Computed values

Calculations on WMoS2Te2 [Cm] (+1.5% biaxial strain in the (100) plane) with r2SCAN+D3(BJ) yield an electron effective mass m* of 0.54 mₑ.
Calculations on ordered Ga₀.₇₅Al₀.₂₅P [Amm2, #38] with GFN1-xTB (tight binding) yield a volume per atom of 22.2 Å³ per atom.
With MEAM (force field), we obtain for rock-salt TiN [Fm3̄m, #225] (-1.5% equibiaxial strain in (110)) a volume per atom of 9.4 Å³ per atom. In the lab, unstrained TiN (Fm-3m) shows a volume of 9.49 Å³/atom (diffraction).
Calculations on BaMgPCl [P4/nmm] with SCAN (remark: doubtful: it includes the strain energy of another functional's geometry) yield an E_form of -1.49 eV/atom.
With r²SCAN, we obtain for Mg5Ge3H [I4/mcm] a density of states within about 0.4 eV of the Fermi energy of 0.225 states/eV per atom.
Calculations on hcp Ag [P6₃/mmc, #194] with GGA-PBEsol (remark: without LO-TO splitting) yield a highest phonon wavenumber at q = 0 (without LO–TO splitting) of 178 cm⁻¹.
With RPBE, we obtain for CsCl-type TlCa a density of states within about 0.2 eV of the Fermi energy of 0.536 states/eV per atom and a Fermi velocity averaged over the Fermi surface of 8.958 10⁵ m/s.
With r²SCAN, we obtain for Pt2Mg3 [P63/mmc] a density of states within about 0.2 eV of the Fermi energy of 0.391 states/eV per atom.
Calculations on ordered Hg₀.₅Cd₀.₅S₀.₅Te₀.₅ [P3m1, #156] (+0.75% [112̄0] uniaxial strain) with PET-OMAD-S (machine-learned potential) (remark: without LO-TO splitting) yield a highest phonon wavenumber at q = 0 (without LO–TO splitting) of 237 cm⁻¹.
With GGA-PBE, we obtain for SnCdLa₂ [Amm2, #38] a density of states within about 0.2 eV of the Fermi energy of 1.339 states/eV per atom and a Fermi velocity averaged over the Fermi surface of 1.799 10⁵ m/s.
With r²SCAN, we obtain for Pb2ZrNbO6 [P4/mmm] (at 4 GPa) a ΔV/V of -2.088 %.
Calculations on GaAlN2 [P-6m2] with GW (G0W0 from PBEsol) yield a theoretical band gap E_g of 2.90 eV.